DFT results

formula  space group  functional  formation enthalpy [eV/atom]  lab value
CrB-type calcium monosilicide  Cmcm  r2SCAN+rVV10  -0.62  formation enthalpy -99.2 kJ/mol (give or take 0.023, at 298 K, from vapour pressures by Knudsen effusion)
monoclinic MoO3 (molybdic anhydride)  Pm  r2SCAN+U+rVV10  -1.83  MoO3 (Pnma): formation enthalpy -744.5 kJ/mol (powder, combustion calorimetry)
Ba2AgBS4  Amm2  r2SCAN+rVV10  -1.45  -
monoclinic RbAuI4O12  C2  r2SCAN+rVV10  -0.51  -